{"formula": "cubic Hf3N4", "sg": "I-43d", "case": "+1.5% biaxial strain in the (110) plane", "xc": "vdW-DF-cx", "computed E_g [eV]": 0.93, "lab value": "unstrained Hf3N4 (I-43d): band gap = 2.05 eV (soft X-ray absorption and emission spectroscopy)"}
{"formula": "In3S4", "sg": "Fd-3m", "xc": "HSE12s", "computed E_g [eV]": 0.00}
{"formula": "NbFeBC", "sg": "P4/nmm", "xc": "LDA+SOC", "computed E_g [eV]": 0.00}
{"formula": "orthorhombic CsLaCdS3", "sg": "Cmcm", "xc": "CAM-B3LYP", "computed E_g [eV]": 6.55}
{"formula": "tetragonal LaCoGe", "sg": "P4/nmm", "case": "-2.25% biaxial strain in (001), no Poisson relaxation", "xc": "PBEsol+DMFT", "computed E_g [eV]": 0.00}
{"formula": "trigonal Ti2VSSe5", "sg": "P3m1", "case": "sheared by +1.5% between the [11-20] and [1-100] axes", "xc": "HSE06+D3(BJ)", "computed E_g [eV]": 0.00}
{"formula": "LiZr3O6", "sg": "Cm", "xc": "r2SCAN", "computed E_g [eV]": 0.00}
{"formula": "triclinic La4ScGa3O12", "sg": "P-1", "xc": "B1WC", "computed E_g [eV]": 5.82}
{"formula": "tetragonal Sn3SeTe2", "sg": "I4/mmm", "case": "at 2 GPa", "xc": "HSE03", "computed E_g [eV]": 0.00}
{"formula": "α-nitrogen (N)", "xc": "rVV10", "computed E_g [eV]": 7.07, "lab value": "N2 (Pa-3): optical gap = 8.5 eV (film, 6 K, VUV absorption)"}
{"formula": "tetragonal TiNb2Al", "sg": "P42/mmc", "xc": "HISS", "computed E_g [eV]": 0.00}
{"formula": "hexagonal W3Co2Cu3", "sg": "P-62m", "case": "with the lattice vectors of Ti3Co2Cu3", "xc": "MS1", "computed E_g [eV]": 0.00}
{"formula": "orthorhombic CaIrGaSn", "sg": "Cmc21", "case": "at 0.5 GPa", "xc": "HSE06", "computed E_g [eV]": 0.00}
{"formula": "CdHg3Zn4Se8", "sg": "P3m1", "case": "-0.8% biaxial strain in the (10-10) plane", "xc": "Hartree-Fock", "computed E_g [eV]": 6.49}
{"formula": "triclinic C16H8N2", "sg": "P-1", "xc": "LDA", "computed E_g [eV]": 1.40}
{"formula": "Al6NP4As", "sg": "P3m1", "case": "at 8 GPa", "xc": "optB86b-vdW", "computed E_g [eV]": 0.23}